DFT results

crystal  space group  system  measured  theory  result
GeOS  Pmc2_1  -  -  HSE06  calculated minimum direct energy gap 4.42 eV
LuMnCo4  P6/mmm  -  -  r2SCAN  maximum atomic magnetic moment μ_max 3.24 Bohr magnetons; Js 1.34 T; magnitude of the spin polarization at the Fermi level 60 %; energy of the lowest non-ferromagnetic order relative to the ferromagnetic state 104 meV per magnetic atom
YReOs  P3m1  -  -  r2SCAN  crystal density 14.14 g cm⁻³; E_hull (compound itself excluded from the hull) 2 meV/atom; atomization energy per atom 6.87 eV/atom; total density of states (TDOS) at EF 0.77 per eV per atom
KMn4AsS3  Amm2  transition: Néel  -  r²SCAN linear response, Monte Carlo  Néel temperature from linear-response theory 540 K
AuCu3-type GdSn3  -  -  formation enthalpy -49.65 kcal/mol, or -0.5383 eV/atom (AuCu3 type)  r2SCAN  formation energy from the elements -0.42 eV/atom
NaMgCd3P3  R-3m  -  -  r2SCAN  magnetization M 0.00 μB per atom
CsSnAs  P63mc  -  -  optB86b-vdW  crystal density 5.08 g cm⁻³; E_hull (compound itself excluded from the hull) -19 meV/atom
EuRh2Be3  P6/mmm  -  -  PBE  magnetization M 1.17 μB per atom
YAl3C3  R3m  -  -  r2SCAN  formation energy from the elements -0.41 eV/atom
AgCdBS3  C222_1  -  -  r²SCANh  magnetization M 0.00 μB per atom
Cs2HgTe2  Ibam  -  -  PBE  volume 48.1 A^3/atom
GdIrSn  P-62m  -  -  r2SCAN  compression modulus 127 GPa
ordered Zr1.5Ti0.5Al  P-6m2  -  -  r2SCAN  magnetization M 0.00 μB per atom
Ir3PbBi2  P6/mmm  -  -  r2SCAN  shear modulus μ 22 GPa; Young's modulus (Y) 63 GPa
Cs3AgTe  P6_3/mmc  -  -  r²SCAN+rVV10  crystal density 3.38 g cm⁻³; E_hull (compound itself excluded from the hull) 315 meV/atom; atomization energy per atom 2.04 eV/atom
Mg(OH)2·H2O  Cc  -  -  r²SCAN+D3  volume 7.1 A^3/atom
TiSi3O8  P3_221  -  -  r2SCAN  calculated minimum direct energy gap 4.97 eV
Cs2Sn2O3  R-3m  -  -  PBE  formation energy from the elements -1.40 eV/atom
ordered Ge0.5Si0.5H  P2_13  -  -  r2SCAN  magnetization M 0.00 μB per atom
Ca2ThS3  P6_3/mmc  -  -  r²SCAN+rVV10  calculated energy band gap 0.00 eV
WOsSi  Pnma  -  -  r2SCAN  crystal density 15.75 g cm⁻³; E_hull (compound itself excluded from the hull) 99 meV/atom; atomization energy per atom 7.08 eV/atom; total density of states (TDOS) at EF 0.45 per eV per atom
α-BBO (barium metaborate)  -  -  -  r2SCAN  calculated minimum direct energy gap 5.15 eV
CsFeO2  Cc  transition: Curie  -  r²SCAN+U fit to orders  mean-field Curie temperature from energy mapping 1385 K; Curie–Weiss temperature ΘCW from exchange parameters fitted to magnetic orderings -1449 K; magnon bandwidth from energy mapping 147 meV
PuMn2Ge2  I4/mmm  -  -  r2SCAN  formation energy from the elements -0.52 eV/atom
BaCu2Sb2  P4/nmm  -  -  r2SCAN  magnetization M 0.00 μB per atom
CrO3  P-1  -  CrO3 (Ama2): optical gap 2.0 eV (crystalline)  HSE06  calculated energy band gap 1.44 eV
CsAsO3  C2221  -  -  r2SCAN  formation energy from the elements -1.66 eV/atom
KBaBi  F-43m  -  -  r2SCAN  magnetization M 0.00 μB per atom
VSeS  P6_3mc  -  -  r²SCAN+rVV10  crystal density 4.69 g cm⁻³; E_hull (compound itself excluded from the hull) 36 meV/atom; atomization energy per atom 4.52 eV/atom
Cs4RhSbCl12  P4/mmm  -  -  HSE06  calculated minimum direct energy gap 1.17 eV
TlAgS  C2/m  -  TlAgS (Pnma): formation enthalpy -72.91 kJ/mol (298 K, EMF)  optB86b-vdW  formation energy from the elements -0.20 eV/atom
NiAs-type cobalt monoarsenide  -  -  -  r2SCAN  maximum atomic magnetic moment μ_max 0.51 Bohr magnetons; Js 0.00 T; magnitude of the spin polarization at the Fermi level 0.0 %; energy of the lowest non-ferromagnetic order relative to the ferromagnetic state -5 meV per magnetic atom